CsCuHgSiS<sub>4</sub> (I2<sub>1</sub>2<sub>1</sub>2<sub>1</sub>, orthorhombic) | HSEsol | calculated min. direct gap 3.29 eV | ρ<sub>calc</sub> 4.03 g/cc | energy above the convex hull of competing phases 43 meV atom⁻¹
Hf<sub>3</sub>ZnC<sub>2</sub>Bi (P2/m, monoclinic) | DFT-r2SCAN | volume 17.0 Å³/atom
K2Au3Si4O8 (P-1) | DFT-r2SCAN | bulk modulus B<sub>0</sub> 56 GPa
AgAlTe2 (I-42d) | r²SCAN+rVV10 | volume 30.2 Å³/atom [measured: volume = 29.31 Å³/atom (diffraction)]
Sc<sub>4</sub>V<sub>6</sub>C<sub>9</sub> (P2/m, monoclinic) | DFT-r2SCAN | bulk modulus B<sub>0</sub> 223 GPa
Tl<sub>2</sub>GeO<sub>3</sub> (C2/c, monoclinic), carriers: electrons | HSE06 with spin-orbit coupling where it matters, at 300 K | electron density-of-states effective mass (HSE06) 0.65 mₑ
K<sub>12</sub>BaY<sub>13</sub>SbS<sub>25</sub> (P1, triclinic) | DFT-r2SCAN | heat of formation -2.15 eV per atom
MgCd<sub>2</sub>BeS<sub>4</sub> (I-4, tetragonal) | DFT-HSE06 | calculated E<sub>g</sub> 3.37 eV
Tm<sub>6</sub>ZnSb<sub>2</sub> (P-62m, hexagonal) | DFT-PBEsol | shear modulus μ 37 GPa | modulus of elasticity in tension 95 GPa
Sc<sub>2</sub>CoGe<sub>6</sub> (C2/m, monoclinic), (001) face | RPBE | ΔE_C (RPBE) 3.66 eV | RPBE-calculated adsorption energy E<sub>ads</sub> for CH<sub>3</sub> 0.53 eV | ΔE_C* − ΔE_CH<sub>3</sub>* from RPBE 3.13 eV
Ti3W2NiCu3 (I4mm) | DFT-r2SCAN | ρ<sub>calc</sub> 10.08 g/cc | energy above the convex hull of competing phases 3 meV atom⁻¹ | atomization energy per atom 5.32 eV per atom | Fermi-level density of states 0.49 per eV per atom
Li<sub>6</sub>Ti<sub>12</sub>Cu<sub>2</sub>B<sub>32</sub>Br (R-3m, rhombohedral) | DFT-r2SCAN | heat of formation -0.84 eV per atom
CsRb<sub>2</sub>Cu<sub>3</sub>(AsO<sub>4</sub>)<sub>2</sub> (R-3m, rhombohedral), (0001) face | DFT-r2SCAN | surface energy 0.34 J/m^2
Ca<sub>2</sub>DyTaO<sub>6</sub> (R3, rhombohedral) | DFT-r2SCAN | optical permittivity ε<sub>opt</sub> 3.78 | wavenumber of the lowest optical phonon at the Γ point 122 1/cm | maximum phonon frequency ω<sub>max</sub> at Γ (with NAC) 742 1/cm
Sc<sub>5</sub>Te<sub>4</sub>Se<sub>4</sub> (R3m, rhombohedral) | r²SCAN+rVV10 | volume 26.8 Å³/atom
Cu<sub>7</sub>HfTa<sub>7</sub>TcN<sub>16</sub> (C2/m, monoclinic) | DFT-r2SCAN | volume 12.6 Å³/atom
BaLa<sub>2</sub>PdPt<sub>2</sub> (Pnma, orthorhombic) | r²SCAN+rVV10 | shear modulus μ 17 GPa | modulus of elasticity in tension 48 GPa
Hg<sub>2</sub>Al<sub>4</sub>GeSiAs<sub>8</sub> (Pm, monoclinic) | r²SCAN with spin-orbit coupling | spin splitting at the top of the valence band with the r2SCAN meta-GGA 0.000 meV | linear spin-splitting coefficient at the valence band maximum (r2SCAN) 0.09 eV Å | Rashba contribution to the spin texture at the valence band edge (r2SCAN) 50 % | r2SCAN share of the spin texture along one axis near the VBM 100 % | r2SCAN overall share of valence-band-edge spins along a single axis 75 %
Na<sub>8</sub>HfO<sub>6</sub> (R-3, rhombohedral) | DFT-r2SCAN | heat of formation -1.90 eV per atom
V<sub>6</sub>O<sub>11</sub> (P-1, triclinic) | r²SCAN+U | shear modulus μ 97 GPa | modulus of elasticity in tension 251 GPa
K<sub>2</sub>YNi<sub>4</sub>Ge<sub>4</sub> (I4/mmm, tetragonal) | r²SCAN+rVV10 | volume 21.7 Å³/atom
KPd4Se2Cl4 (P-42m) | DFT-r2SCAN | heat of formation -0.83 eV per atom
Ca3LaSb3 (R-3) | r²SCAN+rVV10 | bulk modulus B<sub>0</sub> 39 GPa
rock-salt HfC (Fm-3m) | DFT-r2SCAN | bulk modulus B<sub>0</sub> 246 GPa [measured: bulk modulus = 241 GPa (298 K)]